First-principles data

crystal; symmetry; system; method; result; measured
Lu-Ir-Ag compound Lu2IrAg; Fm-3m; (211) slab; r2SCAN+rVV10; work function φ 3.50 eV; -
AgInS2; Pna21; -; r2SCAN+rVV10; magnetic moment per atom 0.00 μB per atom; -
Zr6ON2; Pnnm; neutral N-site vacancy (VN), under nitrogen-rich conditions; r2SCAN; formation energy 3.83 eV; -
MgPtO3; R3c; -; G0W0 with the Bethe-Salpeter equation (from r2SCAN); "computed optical gap E_opt from G_0W_0 plus the Bethe-Salpeter equation 2.41 eV; lowest direct exciton energy (G0W0+BSE) 2.43 eV; computed exciton binding energy Eb accounted for in the optical band gap 0.28 eV"; -
La-Zn compound LaZn4; Cmcm; -; r2SCAN; E_f -0.38 eV atom⁻¹; formation enthalpy = -162 kJ/mol, or -0.3358 eV/atom (powder, 298 K, solution calorimetry in liquid tin)
ThRu2B2; Fddd; (111) surface; PBEsol; work function φ 3.29 eV; -
stibioclaudetite (SbAsO3); -; (010) slab; r2SCAN+rVV10; "CBM depth below vacuum (semi-local functional) 2.09 eV; ionization energy (IE) calculated with a semilocal XC functional 5.85 eV"; -
tantalum vanadium carbide Ta2VC3; P-3m1; neutral C-site vacancy (v_{C}); r2SCAN; change in total cell magnetization due to one vacancy 0.02 μ_B; -
Te3Se; C2/m; -; r2SCAN+rVV10; cell volume per atom 29.6 A^3/atom; -
4H-NbSe2; -; -; r2SCAN+rVV10; area-normalized exfoliation energy 22.5 meV/Å²; -
calcium manganese tantalum oxide Ca2MnTaO6; P2_1/m; -; r2SCAN+U; magnetic moment per atom 0.00 μB per atom; -
CdZnGe2P4; I-4; Sb on Ge's site; the study of a defect (r2SCAN, against HSE06's band edges); "ΔEf of the defect at midgap under optimal growth conditions for its formation 1.19 eV; defect formation energy at mid-gap on the lowest-energy site under the most favorable growth conditions 1.19 eV"; -
zinc vanadium oxide ZnV3O8; Iba2; -; r2SCAN+U; computed min. direct gap 1.60 eV; -
Sb4SiSe4; P-3m1; -; r2SCAN+rVV10; bulk modulus B0 35 GPa; -
CuGe2P3; Cc; -; r2SCAN; bulk modulus B0 90 GPa; CuGe2P3 (alloy, F-43m): bulk modulus = 86.7 GPa
silver zinc gallium selenide AgZn2GaSe4; I-42m; -; r2SCAN; computed band gap Eg 1.27 eV; -